Crystal; Space group; System; Theory; Result; measured
MnNi2Al; Fm-3m; -; PBEsol; a-axis length 5.711 Å; a = 5.818 Å (powder, X-ray diffraction)
SrSnP; P4/nmm, no. 129; substitutional Sb on the Sn site (Sb_Sn), Sb doping level: 25%; r2SCAN; "a-axis length 4.393 Å; c lattice constant 8.942 Å; average distance from the dopant site to its nearest neighbor 2.455 Å; per-atom volume change ΔV/V0 0.129 %"; -
GaAl6As7; Cm, no. 8; substitutional Zn on the Al site (Zn_Al) (site 5 of 6), 1-in-18 replacement; PBE; "a-axis length 7.026 Å; lattice parameter b 4.056 Å; c lattice constant 23.26 Å; average distance from the dopant site to its 4 nearest neighbors 2.480 Å; per-atom volume change ΔV/V0 -0.049 %"; -
B2 NiAl; Pm-3m; -; r2SCAN; a-axis length 2.861 Å; a = 2.881 Å (B2)
rhombohedral Sb; R-3m; under +1.5% of biaxial strain in the (0001) plane; PBEsol; "a-axis length 4.389 Å; c lattice constant 10.86 Å"; unstrained Sb (R-3m): a = 4.31, c = 11.279 Å (powder, 298 K)
La4Y2O9; C2/m, no. 12; -; PBE; "a-axis length 13.91 Å; lattice parameter b 3.867 Å; c lattice constant 9.045 Å; density ρ 6.155 g cm⁻³; avg. NN distance rNN 2.329 Å; lattice angle β of the conventional cell 103.4 °"; -
Ni2B; I4/mcm, no. 140; -; r2SCAN; "a-axis length 4.929 Å; c lattice constant 4.214 Å"; a = 4.99, c = 4.245 Å (CuAl2 type (C16), X-ray diffraction)
MnVN2; R-3m, no. 166; -; PBE; "a-axis length 2.893 Å; c lattice constant 14.46 Å; density ρ 6.364 g cm⁻³; avg. NN distance rNN 2.058 Å; shortest interatomic distance 2.056 Å"; -